{"compound": "GeSi2O6", "space_group": "#5", "method": "DFT (PBE)", "a [Å]": 8.804, "b [Å]": 5.005, "unit-cell parameter c [Å]": 5.575, "ρ [g/cm^3]": 3.039, "mean nearest-neighbour distance [Å]": 1.645, "average distance from Ge to its 4 nearest neighbors [Å]": 1.753}
{"compound": "Ga2AlSb3", "space_group": "#44", "system": "(100) surface, thickness t = 8.7 Å", "method": "DFT (PBEsol)", "theoretical VBM–CBM gap [eV]": 0.60}
{"compound": "Co2Ni2Cu", "space_group": "#71", "method": "EAM (force field)", "modulus of rigidity (Hill average) [GPa]": 71.98, "modulus of elasticity (Hill average) [GPa]": 188.9}
{"compound": "3R-MoS2", "space_group": "#160", "system": "2D sheet, 2 monolayers", "expt.": "MoS2 (2H monolayer, P63/mmc): ionisation energy 6.02 eV (monolayer, UPS)", "method": "DFT (PBEsol)", "remark": "doubtful", "VBM depth below vacuum [eV]": 5.38}
{"compound": "Ta2Ag3W3", "space_group": "#166", "method": "DFT (PBE)", "ΔEf [eV atom⁻¹]": 0.76}
{"compound": "AlCo", "space_group": "#123", "expt.": "AlCo (Pm-3m): bulk modulus 162 GPa", "method": "DFT-LDA", "K0 [GPa]": 208}
{"compound": "CuGaSSe", "space_group": "#156", "system": "(11-20) surface, thickness t = 7.7 Å", "method": "DFT (PBE)", "remark": "doubtful: it includes the strain energy of another functional's geometry", "surface energy γ [J/m^2]": 0.08}
{"compound": "Mg2Hf3O8", "space_group": "#186", "system": "copper on the magnesium site (Cu_Mg) (4-fold site), 1-in-4 replacement", "method": "HSEsol", "theoretical largest gap near EF [eV]": 3.009, "theoretical HOMO-LUMO energy gap ΔEHL [eV]": 2.610}
{"compound": "WMoSe4", "space_group": "#187", "system": "neutral selenium-on-tungsten antisite defect (Se_W), 24-atom cell, chemical potentials of the pure elements", "method": "vdW-DF-C09", "remark": "doubtful: it includes the strain energy of another functional's geometry", "defect formation enthalpy ΔHf [eV]": 5.03}
{"compound": "rhombohedral LaOF", "space_group": "R-3m", "expt.": "volume 15.96 Å³/atom (diffraction)", "method": "DFT (PBEsol)", "V/N [Å³ per atom]": 15.6}
{"compound": "RbKAl2F8", "space_group": "#65", "method": "GW (G0W0@PBE)", "theoretical VBM–CBM gap [eV]": 11.36}
{"compound": "Hf2ZrTiO8", "space_group": "#121", "system": "neutral vacant hafnium site (Va_Hf), simulation box of 24 atoms", "method": "PBEsol+U", "theoretical largest gap near EF [eV]": 2.732, "theoretical HOMO-LUMO energy gap ΔEHL [eV]": 0.299}
{"compound": "GeSi2", "space_group": "#6", "system": "gallium on the silicon site (Ga_Si) (site 6 of 8), 6.25% Ga doping", "method": "DFT (PBE)", "theoretical largest gap near EF [eV]": 0.350, "theoretical HOMO-LUMO energy gap ΔEHL [eV]": 0.000}
{"compound": "BiSbTe3", "system": "indium on the bismuth site (In_Bi) in a sheet, 1-in-4 replacement", "method": "PBE+D3", "remark": "doubtful: it includes the strain energy of another functional's geometry", "ΔE_sub [eV]": -0.11}
{"compound": "TiNbO4", "space_group": "#65", "method": "SevenNet-0 (machine-learned potential)", "ΔEf [eV atom⁻¹]": -2.76}
{"compound": "SiSSe", "space_group": "P3m1", "system": "sheet, 5 layers", "method": "PBEsol+D3(BJ)", "remark": "doubtful", "theoretical VBM–CBM gap [eV]": 0.00}
{"compound": "LiGaO2", "space_group": "P41212", "system": "(001) surface, 9.6 Å film", "expt.": "bulk LiGaO2 (Pna21): band gap 5.6 eV (powder, optical band gap)", "method": "HSE06@PBE", "theoretical VBM–CBM gap [eV]": 4.38}
{"compound": "orthorhombic BaGeO3", "system": "(001) surface, thickness t = 19.3 Å", "method": "rigid-ion Morse (force field)", "surface energy γ [J/m^2]": 0.49}
{"compound": "Ge3SSeTe", "space_group": "#8", "system": "(010) surface, thickness t = 8.0 Å", "method": "DFT (r2SCAN)", "E_vac − E_CBM [eV]": 4.23}
{"compound": "β-Sn3N4", "system": "(0001) surface, thickness t = 3.5 Å", "expt.": "bulk Sn3N4 (γ, spinel, Fd-3m): band gap 1.55 eV", "method": "hybrid DFT (HSE06)", "theoretical VBM–CBM gap [eV]": 2.18}
{"compound": "GaAlB4N6", "space_group": "#8", "method": "HSEsol", "theoretical largest gap near EF [eV]": 5.582, "theoretical HOMO-LUMO energy gap ΔEHL [eV]": 5.582}
{"compound": "WMoSe2Te2", "space_group": "P-6m2", "system": "Fe substituting for Mo, 1 in 4", "method": "rev-vdW-DF2", "total magnetization of the cell [μ_B]": 2.001, "maximum local spin moment [μ_B]": 2.017}
{"compound": "W4SeTe7", "space_group": "#8", "system": "neutral selenium-on-tellurium antisite defect (Se_Te) (site 3 of 7), simulation box of 24 atoms", "method": "DFT (PBE)", "theoretical largest gap near EF [eV]": 0.775, "theoretical HOMO-LUMO energy gap ΔEHL [eV]": 0.775}
{"compound": "NaLiSiH6", "space_group": "#216", "system": "(110) surface, thickness t = 10.0 Å", "method": "DFT (r2SCAN)", "remark": "doubtful", "vertical distance between the film's topmost and bottommost nuclei [Å]": 9.627}
{"compound": "W3MoO12", "space_group": "P4", "system": "V substituting for W (site 3 of 3), 1 in 6", "method": "DFT (PBE)", "a [Å]": 5.319, "unit-cell parameter c [Å]": 8.109, "doped-site bond distance d_avg, averaged over the 5 nearest neighbours [Å]": 1.847, "atomic volume change ΔΩ/Ω0 [%]": 1.126}
{"compound": "Ta3HfTi4Si8", "space_group": "#25", "method": "PET-OMat-S (machine-learned potential)", "V/N [Å³ per atom]": 15.7}
{"compound": "HgTe", "space_group": "#216", "system": "copper on the mercury site (Cu_Hg), 1-in-16 replacement", "method": "r2SCAN+D4+SOC", "remark": "doubtful: it includes the strain energy of another functional's geometry", "ΔE_sub [eV]": 0.36}
{"compound": "BiSb3Se2Te4", "system": "neutral Se vacancy (next to 1 Bi and 5 Sb) in a sheet, 20-atom cell", "method": "LAK", "VBM depth below vacuum [eV]": 4.36}
{"compound": "CoNiIn2", "space_group": "#123", "system": "aluminum on the nickel site (Al_Ni), 12.5% Al doping", "method": "DFT-LDA", "remark": "doubtful", "total magnetization of the cell [μ_B]": 3.719}
{"compound": "SnSi3O8", "space_group": "#5", "method": "DFT (PBEsol)", "V/N [Å³ per atom]": 15.6}
{"compound": "Ta4BC", "space_group": "P4/mcc", "system": "W substituting for Ta, 1 in 16", "method": "DFT (PBEsol)", "remark": "doubtful: the cells may differ in a second way, such as a distortion that only some of them made, so their differences needn't come from the stated change", "density of electronic states g(E) within roughly 0.4 eV on either side of the Fermi level [states/eV per atom]": 0.428}
{"compound": "Nb2C", "space_group": "#164", "system": "(11-20) surface, thickness t = 4.7 Å", "method": "PET-MAD-S 1.6 (machine-learned potential)", "surface energy γ [J/m^2]": 3.21}